monoclinic AgPtCu2 (No. 10) (SL with (m, n) = (3, 3)) was studied in PET-OMat-S (machine-learned potential), where its volume equals 14 Å³ per atom.

Within Stillinger-Weber (force field), rhombohedral CdZn5Se3S3 (No. 146) (SL with (m, n) = (2, 2)) is found to have a volume of 22 Å³ per atom.

cubic NbVCr4 (No. 216) (SL with (m, n) = (1, 1)) was studied in DFT (LDA), where its volume equals 12 Å³ per atom.

monoclinic LaAlTeSe (No. 6) (SL with (m, n) = (3, 3)) was studied in DFT-PBEsol, where its volume equals 26 Å³ per atom.

cubic barium titanium sulfide (No. 221) was studied in DFT-PBEsol, where its volume equals 22 Å³ per atom. Experimentally, BaTiS3 (P63/mmc) has a volume of 22.92 Å³/atom (diffraction).

Within PET-MAD-S 1.6 (machine-learned potential), Sc2GeS (R-3m) is found to have a volume of 19 Å³ per atom.

Within DFT-PBEsol, cubic antiperovskite Sr3SiO is found to have a volume of 25 Å³ per atom. When Sr3SiO (Pnma) is measured, the volume is 25.54 Å³/atom (diffraction).

Within PET-OMat-S (machine-learned potential), tetragonal NbWFe2Co8 (No. 115) (SL with (m, n) = (2, 2)) is found to have a volume of 12 Å³ per atom.

InB2 (P6/mmm) was studied in PET-OMAD-S (machine-learned potential) (remark: doubtful: it relaxed to a cell whose proportions differ from the given one's by over 8%), where its volume equals 12 Å³ per atom.

Within DFT-PBEsol, roquesite (copper indium sulfide) is found to have a volume of 21 Å³ per atom. Experimentally, it has a volume of 21.20 Å³/atom (diffraction).

tetragonal ordered Hf0.5Zr0.5TaGe (No. 107) was studied in DFT-r2SCAN, where its volume equals 18 Å³ per atom.

SrZrAs2 (P63/mmc) was studied in DFT-PBEsol, where its volume equals 24 Å³ per atom.